* O-deficient, Ca-doped monoclinic Hf₀.₂₅Zr₀.₇₅O₂ (P21/c), 3.12% of cation sites holding Ca and 1.56% of O sites empty for charge neutrality, zero external stress, random alloy modelled by one Zr₂₄Hf₇CaO₆₃ SQS: HSE06 (remark: not checked against measurements) min(a_pc, b_pc, c_pc) 5.154 Å, intermediate-length cell edge in the pseudocubic setting 5.198 Å, longest pseudocubic lattice constant 5.325 Å
* O atom elimination from NCO upon gas-phase electron capture to leave the CN⁻ anion, parent molecule: the neutral radical of the isocyanato ligand: CCSD(T)//ωB97X-D3(BJ) (remark: not checked against measurements) minimum energy thermochemically required for the reaction at 0 K 1.83 eV
* Mg segregated at the Σ3 (112)[11̄0] symmetric tilt grain boundary in fcc Rh, 0.71 nm² per solute atom: r²SCAN (remark: only its sign was checked against measurements) Rice-Wang change in work of separation per solute atom, solute left in its as-cleaved position (negative if embrittling) -0.23 eV, change in the Griffith work of interfacial separation due to the solute (solute left at the site where cleavage finds it) -0.05 J m-2
* a 6-atom Al cluster on Ru(0001), with a quarter layer of O in hcp hollows (2×2), lowest form found, unreacted with the surface: r2SCAN+rVV10 (remark: this method missed its lab check; a larger cell may hold a lower, longer shape; rests on an intact structure that is metastable against reacting with the surface; the slab's magnetism may be an artefact) cluster binding energy per atom vs. separated adatoms on the surface (positive = bound) 0.17 eV, E_(N−1) + E_1 − E_N (adsorbed clusters and isolated adatom) 0.26 eV, per-atom energy with the bulk metal as zero -0.54 eV, average binding energy per atom of the supported cluster, free-atom reference (positive = bound) 4.28 eV, fragmentation energy, N → 4 + 2 atoms, both fragments adsorbed 0.47 eV, fragmentation energy, N → 3 + 3 atoms, both fragments adsorbed 0.44 eV
* 6-cation-layer rutile (P42/mnm) TiO₂(100) slab in vacuum, 2×2 lateral supercell (A = 54 Å²), top and bottom surfaces each carrying 8 H₂O: one-shot HSE06 on r2SCAN+rVV10 orbitals and geometries (remark: not checked against measurements; some molecules are loosely bound and turn easily; sensitive to the arrangement of H; the k-mesh can miss a band edge) ionisation energy (mean of both faces) 7.05 eV
* O3 adsorbed on bare GaAs(110), coverage 0.74 per nm², intact: r2SCAN+rVV10 (remark: this method missed its lab check; at best metastable, as a reacted form is lower in r2SCAN+rVV10; a bond of the surface opens) electronic adsorption energy ΔE_ads, exothermic negative -2.38 eV
* TaC (tantalum carbide) (Fm3̄m, No. 225), cobalt substituting for tantalum: r²SCAN partial charge on cobalt from Bader analysis 0.85 e, local magnetic moment on Co 1.90 μB, relaxation volume -1.9 Å^3, minimum Co-C distance 2.25 Å
* AlPt (P2₁3, No. 198), free-standing 0.61 nm diameter [110] nanowire, 14 atoms per unit cell, composition Al₇Pt₇: PBEsol on rescaled r2SCAN geometries (remark: not checked against measurements; partly reconstructed from the ideal cut) formation energy per atom relative to the parent bulk crystal at 0 K 1.194 eV per atom, (E − E_bulk)/A at 0 K (A the nominal surface area) 2.03 J m-2
* c-silicon, pair made of interstitial carbon and interstitial nitrogen, charge -1, Cs symmetry, atom: the defect's N, with 3 Si as neighbours: r²SCAN Einstein wavenumber ν̃_E in the stiffest direction with the remaining atoms held fixed 962 1/cm, second-highest vibrational wavenumber from the single-atom partial Hessian (all other atoms frozen) 627 1/cm, single-atom vibrational frequency in the softest direction with all other atoms frozen 281 1/cm
* asymmetric 48.2° grain boundary (5 -7 1)/(-1 -1 1) (Σ15) in CsCl-type IrAl: r²SCAN r_max of the interstitial voids (to the nearest nucleus) 2.20 Å
* gas-phase reaction IrCp(CO)(PH3) → IrCp(PH3) + CO: a collision-limit estimate on CCSD(T)//PBE0-D3(BJ) (remark: not checked against measurements; a species has a lower, rearranged form) log10 k_∞ (s⁻¹), upper bound, 200 °C -13.6, log10 k_∞ (s⁻¹), upper bound, 300 °C -8.0, log10 k_∞ (s⁻¹), upper bound, 400 °C -4.1
* V_O at the 180° (100) domain wall in orthorhombic Pca2_1 Hf₀.₅Zr₀.₅O₂, same sign of tetragonal distortion in both domains, no polar-layer offset, cations layered along [001], defect of charge 0 at fractional coordinates (0.25, 0.75, 0.25) of the paraelectric parent, 3-coordinated oxygen site, wall area 51 Å² per defect, oxygen stays within its cation tetrahedron as the wall moves: r2SCAN on r2SCAN+rVV10 geometries (remark: not checked against measurements; depends on the cell's width) E_b of the pristine domain wall (same wall area) 0.292 eV
* CuSb₂Y (P4/nmm, No. 129): r²SCAN lattice parameter along the a axis 4.269 Å, length of lattice vector c 10.030 Å; vs experiment: a = 4.258, c = 9.893 Å (polycrystal, X-ray powder diffraction refinement)
* gas-phase dissociation Ir(hfac)(cod) → Ir(cod) + hfac, cod: 1,5-cyclooctadiene, hfac: hexafluoroacetylacetonato: PBE0-D3(BJ)//ωB97X-D3(BJ) (remark: not checked against measurements) bond dissociation energy at 0 K 5.39 eV
* gas-phase reaction ZrCl3(NH2) → ZrCl3 + NH2: PBE0-D3(BJ) Zr-N bond length to the leaving ligand in the reactant 1.989 Å, total Mayer-Wiberg bond order to the leaving ligand 1.16, relaxed force constant of the bond that breaks 350 N/m, net charge on the dissociating ligand in the undissociated reactant from Bader analysis -0.51 e, D_e (frozen fragment geometries) 440 kJ/mol
* H-passivated Ge(111), reaction SiH3(g) + H* → SiH4(g) (abstraction by a radical) at a surface Ge atom, periodic surface cell, 1.25 nm²: r2SCAN+rVV10 (remark: not checked against measurements; other bonds change too) pre-reaction adsorption energy, negative when bound -0.32 eV
* clean Si0.5Ge0.5(001)-2×1, band of the rock of SiH3 bonded to Si (mixed with the motion of the slab's own bonds; 2 modes per cell) at the reacting site after the step SiH4(g) → SiH3* + H* (at the two atoms of one dimer (bare Si and bare Si)), supercell cross-section 2.5 nm²: GGA-PBEsol (remark: not checked against measurements; the product may have lower forms; rough, from few k-points) IR intensity per cell summed over both in-plane directions 60 km/mol
* the gas-phase reaction AlH(CH3)F → AlHF + CH3: PBE0-D3(BJ) (remark: not checked against measurements) heat of reaction, ΔH, at 298 K 335.7 kJ/mol, entropy of reaction at 298 K and 1 bar 142 J/(mol K)
* F_O in amorphous In-Ga-Zn-O (In:Ga:Zn = 2:3:1), O position with first-shell Ga at 1.95, 2.12 Å and In at 2.13, 2.30 Å in the undefected host, E_F at the CB minimum, (1/2)F₂ and (1/2)O₂ as energy references: HSE06 (relaxed in HSE06) (remark: a learned potential made the glass; not checked against measurements; one site in one model) charged-state formation energy (q = +1) -0.61 eV, charged-state formation energy (q = -1) 0.17 eV
* amorphous 4:2:3 indium-gallium-zinc oxide, O atom (of a hydroxyl; neighbours Zn at 2.02 Å (which has 4 O), In at 2.21 Å (6 O), Zn at 2.26 Å (5 O); H at 0.970 Å; 0.97 Å from the defect) at interstitial H (charge +1; as a hydroxyl; nearest metals Zn at 2.5 Å, Zn at 2.7 Å, Zn at 2.8 Å, In at 2.9 Å and Ga at 3.6 Å): LAK ΔSCF on r2SCAN geometries (remark: a learned potential made the glass; without the cell's charged background, about 0.2 eV higher per unit of positive charge) E_B(O 1s) − ⟨E_B(O 1s, defect-free film)⟩ 1.69 eV
* K adatom on pristine freestanding monolayer h-BN, adatom at its binding site: r2SCAN+rVV10 atoms-in-molecules (AIM) charge on K 0.17 e, local magnetic moment on the K atom from Hirshfeld partitioning 0.76 μB, total magnetic moment 1 μB, shortest K-N distance 3.54 Å, shortest K-B distance 3.56 Å
* Ge–H bond cleavage by F⁻ in the germanium cluster model Ge(GeH₃)₂(OH)–H in aqueous solution, 3 additional explicit water molecules, 1 M etchant, direct pathway without adduct formation: LC-ωPBE-D3(BJ)/SMD//B3LYP-D4 (remark: this method missed its lab check; no saddle was found, so a constrained structure stands in for it) free energy of TS1 (forming Ge-F, breaking Ge-H) relative to isolated reactants at 25 °C 156.8 kJ/mol
* gaseous HfMe3⁻, singlet, anion of: trimethylhafnium: PBE0-D3(BJ)//ωB97X-D3(BJ) triplet energy relative to the singlet (without ZPE) 0.52 eV
* gas-phase reaction MoO2Br2 + Si(OH)(OSiH3)3 → MoO2(OSi(OSiH3)3)Br + HBr, second reactant: a molecular model of a lone silanol; surface modeled: silica: transition-state theory with Eckart tunneling on ωB97M-V//ωB97X-D3(BJ) (remark: not checked against measurements) log₁₀ of the rate coefficient in cm³ molecule⁻¹ s⁻¹ at 100 °C in the high-pressure limit -22.1, log₁₀ of the rate coefficient in cm³ molecule⁻¹ s⁻¹ at 200 °C in the high-pressure limit -21.1, log₁₀ of the rate coefficient in cm³ molecule⁻¹ s⁻¹ at 300 °C in the high-pressure limit -20.4, log₁₀ of the rate coefficient in cm³ molecule⁻¹ s⁻¹ at 400 °C in the high-pressure limit -19.9